Q: What does r2SCAN+rVV10 give for the manganese hafnium selenide Mn<sub>2</sub>HfSe<sub>4</sub> in P2/m?
A: The computed least direct gap is 0.32 eV.

Task: estimate the r2SCAN+rVV10 result for Ca<sub>15</sub>CrMn<sub>2</sub>Bi<sub>6</sub>N<sub>6</sub> in P4/mmm.
Answer: volume 21.7 Å³/atom

Task: estimate the r2SCAN+U result for the strontium cobalt oxide Sr<sub>3</sub>Co<sub>2</sub>O<sub>6</sub> in R-3c.
Answer: largest atomic moment 2.95 μB, magnetisation 0.00 T and lead of parallel spins over the best other order -1 meV per magnetic atom
Experimentally, it has a saturation moment per atom of 0.4091 μB (powder, in a saturating field, SQUID magnetometry).

Q: What does r2SCAN+rVV10 give for a (102) slab of Ca-Hg-Sn compound CaHgSn in Pnma?
A: The work function is 3.59 eV.

Q: What does r2SCAN+rVV10 give for CaSn(CO<sub>3</sub>)<sub>2</sub> in P2<sub>1</sub>/c?
A: The density is 3.51 g/cm³, the energy above competing phases is 79 meV/atom and the cohesive energy is 5.78 eV/atom.

Task: estimate the DFT (r2SCAN) result for La4Fe6O15 in Cm.
Answer: largest atomic moment 3.63 μB, magnetisation 0.00 T and lead of parallel spins over the best other order -207 meV per magnetic atom

Q: What does r2SCAN+rVV10 give for a (201) slab of barium bismuth oxide Ba<sub>5</sub>Bi<sub>2</sub>O<sub>2</sub> in P4/mmm (remark: may be polar)?
A: The surface energy is 0.65 J/m2.

Q: What does DFT (r2SCAN) give for ThMnAl in Imma?
A: The energy of formation is -0.30 eV/atom.

Q: What does DFT (r2SCAN) give for the strontium niobium oxide SrNbO<sub>2</sub> in P-1?
A: The net moment is 0.00 μB/atom.

Task: estimate the DFT (r2SCAN) result for BeSiBN<sub>3</sub> in C222.
Answer: computed band gap 4.01 eV

Task: estimate the r2SCANh result for the cobalt chromium telluride CoCr<sub>4</sub>Te<sub>8</sub> in P-3m1 (remark: the magnetic order is undecided).
Answer: largest atomic moment 3.30 μB, magnetisation 0.40 T and lead of parallel spins over the best other order 20 meV per magnetic atom

Q: What does DFT (r2SCAN) give for the (11-20) surface of CsK3CdAsP in R3m?
A: The surface energy is 0.26 J/m2.